First-principles data

Compound & Symmetry & Case & Method & Remark & Result & observed \\
\hline
AuGaZr & No. 12 & - & BEEF-vdW & - & electronic DOS in a window of about ±0.2 eV centered on the Fermi energy 0.698 states/eV per atom & - \\
CdAl4As4S & R3m & -0.75% biaxial strain in the (0001) plane & DFT-PBEsol & - & lowest Γ-point phonon frequency excluding acoustic modes (imaginary reported as negative) 38.81 cm⁻¹; orientation-averaged phonon thermal conductivity at 300 K 15.99 W/(m·K); phonon thermal conductivity κph in the plane normal to c at 300 K 20.21 W/(m·K); isotropic average of the lattice thermal conductivity tensor at 300 K in the absence of isotopic disorder 16.20 W/(m·K) & - \\
Li2CrO2 & P-3m1 & - & MACE-MPA-0 (machine-learned potential) & not the ground state & bulk elastic modulus 83 GPa & - \\
C4MoTa2W & No. 156 & - & DFT-PBEsol & - & calculated energy gap 0.00 eV & - \\
Cl2Se2Th & No. 12 & -1.5% biaxial strain in the (001) plane & r2SCAN+D3(BJ) & - & lowest Γ-point phonon frequency excluding acoustic modes (imaginary reported as negative) 35.34 cm⁻¹ & - \\
InGa3P2As2 & P-4m2 & - & r2SCAN+rVV10 & - & calculated direct band gap 1.091 eV & - \\
Ge7Pb & No. 121 & - & GFN1-xTB (tight binding) & without LO-TO splitting & maximum zone-center phonon frequency (no LO-TO splitting) 218 cm⁻¹ & - \\
As3GaIn5PSb2 & No. 1 & - & HISS & - & hole effective mass (harmonic mean over directions) 0.110 m0; mixing enthalpy with respect to C222 In5GaP4Sb2 and C222 In5GaAs4Sb2 1.333 meV/atom & - \\
CaSiZn & No. 74 & - & PET-OMAD-S (machine-learned potential) & - & bulk elastic modulus 63 GPa & - \\
Al3AsInPSb2 & No. 38 & - & DFT-PBEsol & - & hole effective mass (harmonic mean over directions) 0.171 m0; shear modulus (VRH average) 31.29 GPa; isotropic Young's modulus in the Voigt–Reuss–Hill (VRH) scheme 80.08 GPa; polycrystalline Poisson's ratio ν (Hill average) 0.280; empirically estimated Vickers hardness 4.724 GPa & - \\
Ba2LuO6Sb & No. 225 & - & DFT-PBEsol & - & static dielectric constant 24.3 & - \\
MgZnS2 & Pna21 & - & revPBE0 & - & calculated energy gap 4.70 eV & - \\
PdRh3 & No. 187 & - & DFT-HSE06 & - & electronic DOS in a window of about ±0.2 eV centered on the Fermi energy 1.308 states/eV per atom; average Fermi velocity 3.886 10⁵ m/s & - \\
Pb2STe & No. 166 & - & TASK & - & calculated energy gap 1.46 eV & - \\
Al3As3InSb & No. 6 & - & DFT-PBEsol & - & cell volume per atom 25.6 Å^3/atom & - \\
As3In6NP2 & No. 156 & -1% biaxial strain in the (0001) plane & DFT-r2SCAN & - & calculated energy gap 0.00 eV & - \\
BaGa2MgZn & No. 119 & - & SevenNet-0 (machine-learned potential) & without LO-TO splitting & maximum zone-center phonon frequency (no LO-TO splitting) 188 cm⁻¹ & - \\
AgBi2In2Pd & No. 22 & - & DFT-r2SCAN & - & lowest Γ-point phonon frequency excluding acoustic modes (imaginary reported as negative) 38.27 cm⁻¹ & - \\
InN6Sc5 & No. 10 & - & r2SCAN0 & - & calculated direct band gap 2.533 eV & - \\
Ca2H4Pt & No. 139 & - & DFT-r2SCAN & - & formation energy -0.72 eV atom⁻¹ & - \\
PdAuIn2 & P4/mmm & at 5 GPa & PBEsol+SOC & - & electronic DOS in a window of about ±0.2 eV centered on the Fermi energy 0.258 states/eV per atom; average Fermi velocity 10.49 10⁵ m/s & - \\
AgBaH6Ir & No. 216 & on the lattice of NaBaIrH6 & DD-RSH-CAM & - & calculated energy gap 5.53 eV & - \\
Au2Cl6CsRh & No. 148 & - & DFT-PBEsol & doubtful & direction-averaged optical dielectric constant 4.716; n_avg (long-wavelength limit, mean over directions) 2.172 & - \\
Cd5S3SeTe & No. 160 & - & PET-OMat-S (machine-learned potential) & - & lowest Γ-point phonon frequency excluding acoustic modes (imaginary reported as negative) 23.78 cm⁻¹; orientation-averaged phonon thermal conductivity at 300 K 3.077 W/(m·K); phonon thermal conductivity κph in the plane normal to c at 300 K 3.528 W/(m·K); c-axis lattice thermal conductivity at 300 K 2.175 W/(m·K); isotropic average of the lattice thermal conductivity tensor at 300 K in the absence of isotopic disorder 3.131 W/(m·K) & - \\
BGa3P4 & No. 160 & - & DFT-r2SCAN & - & formation energy -0.33 eV atom⁻¹ & - \\
chalcopyrite zinc silicon diarsenide & No. 122 & - & DFT-r2SCAN & - & lattice parameter along the a axis 5.607 Å; lattice parameter c 10.93 Å; ρ 4.706 g/cm^3; ⟨dNN⟩ 2.387 Å & a = 5.611 Å (chalcopyrite, 298 K), density 4.7 g/cm³ (chalcopyrite) \\
MgNb2Ni3 & No. 123 & -0.8% biaxial strain in the (001) plane & PET-OMAD-S (machine-learned potential) & - & total energy per atom referenced to zero strain 0.896 meV/atom; mean in-plane stress σ∥ (positive = tensile) -1.319 GPa & - \\
F5KZr & No. 71 & - & SG4 & - & cell volume per atom 20.7 Å^3/atom & F5KZr (P-1): volume 13.64 Å³/atom (293 K, diffraction) \\
half-Heusler TiCoSb & F-43m & -3% uniaxial strain along [110], other dimensions held & DFT-PBEsol & - & total energy per atom referenced to zero strain 12.79 meV/atom; axial stress under uniaxial loading (tensile positive) -8.538 GPa & - \\
tin(IV) oxide (SnO2) & No. 61 & +1% biaxial strain in the (001) plane & optPBE-vdW & - & cell volume per atom 11.6 Å^3/atom & unstrained SnO2 (P42/mnm): volume 11.97 Å³/atom (diffraction) \\
Sc5Al3N8 & Immm & - & r2SCAN+D3(BJ)-ATM & - & cell volume per atom 10.3 Å^3/atom & - \\
LuInGa & P-6m2 & - & PET-MAD-S 1.6 (machine-learned potential) & - & cell volume per atom 21.3 Å^3/atom & - \\